Calculations on InPO3 in R3m (+0.75% uniaxial strain parallel to [11-20]) with MS2 yield a calculated smallest direct gap of 1.473 eV. Calculations on YScTaNbO8 in P2 with LDA yield a calculated smallest direct gap of 3.858 eV. With PBE, we obtain for ScTaAs2I2 in Pm (at 1 GPa) a calculated smallest direct gap of 0.836 eV. Calculations on NaMgHBr2 in Pmmm with PBEsol+D3(BJ) yield a calculated smallest direct gap of 4.096 eV. With HSE06@PBE, we obtain for ordered Zn0.5Cd0.5In2Se4 in C2 a calculated smallest direct gap of 1.745 eV. Calculations on MgGeZn2O4 in Cm with PBEsol yield a calculated smallest direct gap of 1.730 eV. Calculations on TiGeSi2O8 in Imm2 (at the lattice parameters of SnGeSi2O8) with WC yield a calculated smallest direct gap of 1.570 eV. With HSE06@PBE, we obtain for rutile GeO2 in P42/mnm a calculated smallest direct gap of 2.964 eV. As measured, GeO2 (P42/mnm) has a band gap of 4.68 eV (rutile, 10 K, optical absorption).